formula; symmetry; case; method; remark; result; observed
CaCu5-type LaCo₅; -; (0001)-plane biaxial strain: +1.5%; MACE-MPA-0 (machine-learned potential); -; volume 14.8 Å3/atom; unstrained LaCo5 (P6/mmm): volume 14.96 Å³/atom (diffraction)
BaGa₂As₂; P2₁/c, monoclinic; -; HSE03; -; calculated band gap 1.63 eV; -
NaBa₂LaTi₄O₁₂; P4/mmm, tetragonal; -; vdW-DF-C09; doubtful: it includes the strain energy of another functional's geometry; formation energy per atom -3.53 eV per atom; -
ordered Cd₀.₅Hg₀.₅Te; P4/mmm, tetragonal; -; DFT (PBEsol); -; "mass density 8.700 g/cm^3; mean nearest-neighbour (NN) spacing 3.000 angstrom; a 4.251 angstrom; cell parameter along the c axis 6.000 angstrom; average distance from the Hg site to its 6 nearest neighbors 3.004 angstrom"; -
PbAl₂SnO₆; I-42m, tetragonal; -; DFT (PBEsol); -; average electron effective mass 0.64 m0; -
MgCo6Si6; P6/mmm; -; MACE-MPA-0 (machine-learned potential); without LO-TO splitting; highest optical phonon frequency at Γ 441 1/cm; -
Ba₂PbHf₃O₉; P4/mmm, tetragonal; at p = 5 GPa; DFT (r2SCAN); -; volume 13.9 Å3/atom; -
Fe₂PdNi; Pmm2, orthorhombic; -; DFT (PBEsol); -; "a 2.583 angstrom; b-axis length 4.172 angstrom; cell parameter along the c axis 4.489 angstrom; mass density 9.502 g/cm^3; mean nearest-neighbour (NN) spacing 2.525 angstrom"; -
ordered Cd₀.₂₅Zn₀.₇₅Se; P-43m, cubic; (001)-plane biaxial strain: +0.8%; DFT (PBEsol); -; volume 23.9 Å3/atom; -
AlB3N4; Imm2; -; r2SCAN+rVV10; -; "a 2.633 angstrom; b-axis length 12.77 angstrom; cell parameter along the c axis 4.692 angstrom; mass density 2.429 g/cm^3; mean nearest-neighbour (NN) spacing 1.496 angstrom; minimum first-shell coordination distance d_min of N 1.363 angstrom"; -
Sc3TaO7; C2221; +2% biaxial strain in the (001) plane; DFT (PBE); -; "longest Ta bond length in the first coordination shell 2.072 angstrom; out-of-plane strain ε_⊥ for the (001) orientation -1.283 %"; -
ordered InTe₀.₅Se₀.₅; Cm, monoclinic; ordered Cm structure with 48% unlike-atom pairs; PBE+D3(BJ); -; volume 32.4 Å3/atom; -
LiAg₂Cd; Fm-3m, cubic; -; vdW-DF-cx; -; "DOS near E_F (about ±0.2 eV) 0.291 states/eV per atom; mean Fermi speed 12.11 10⁵ m/s"; -
B33 ZrNi; Cmcm, orthorhombic; (001)-plane biaxial strain: -1.6%; DFT (PBEsol); -; "DOS near E_F (about ±0.2 eV) 0.730 states/eV per atom; mean Fermi speed 2.927 10⁵ m/s; strain energy per atom 4.613 meV atom⁻¹; mean in-plane normal stress in the tension-positive convention -2.696 GPa"; -
CsCu₃S₂; P-3m1, trigonal; -; r2SCAN+D3(BJ); -; average electron effective mass 0.47 m0; -
WRe₃O₁₂; Pmm2, orthorhombic; -; DFT-LDA; doubtful; DOS near E_F (about ±0.4 eV) 0.327 states/eV per atom; -